Calculated properties

MACE-MPA-0 (machine-learned potential) predicts that Ga2AlAs3 (gallium aluminum arsenide) (space group P3m1, no. 156) (+2% uniaxial strain parallel to [11-20]) has a volume of 24 Å^3/atom. PBEsol gives NaCuMgTe2 (space group P-4m2) a density ρ of 4.479 g/cm³, a mean nearest-neighbour (NN) spacing of 2.807 Å, an a of 4.466 Å, a lattice constant c of 6.805 Å and a Mg-site bond length averaged over the 4 nearest neighbours of 2.807 Å. LDA+U gives CuSnO2 (space group P4mm) (remark: doubtful) a D(E) averaged from about 0.2 eV below to about 0.2 eV above E_F of 0.386 states/eV per atom. PBE gives MgGeN2 (space group R3m, no. 160) (under 10 GPa pressure) a lowest optical phonon frequency at Γ (imaginary shown as negative) of 145.5 cm-1. HSE06 gives Mg2CrMoO8 (magnesium chromium molybdenum oxide) (space group Amm2, no. 38) (-0.75% uniaxial strain parallel to [100]) (remark: doubtful: the run may have ended in a false, metastable or unconverged electronic or spin state) a computed band gap of 3.9 eV. As measured, ZnO (P63mc) has a = 3.252, c = 5.203 Å and a density of 5.606 g/cm³ (bulk). PBEsol predicts that wurtzite ZnO (space group P63mc, no. 186) has an a of 3.230 Å, a lattice constant c of 5.214 Å, a density ρ of 5.737 g/cm³, a mean nearest-neighbour (NN) spacing of 1.969 Å, a shortest O nearest-neighbour distance of 1.969 Å and a longest O–X distance (X = first-shell neighbor) of 1.976 Å. LDA gives intermetallic Mn2FePt3 (space group Cmmm, no. 65) (at the lattice parameters of Mn2FeNi3) (remark: doubtful) a D(E) averaged from about 0.2 eV below to about 0.2 eV above E_F of 1.081 states/eV per atom. r2SCAN predicts that L21 Ru2MnSn (remark: not the ground state) has a computed band gap of 0.0 eV.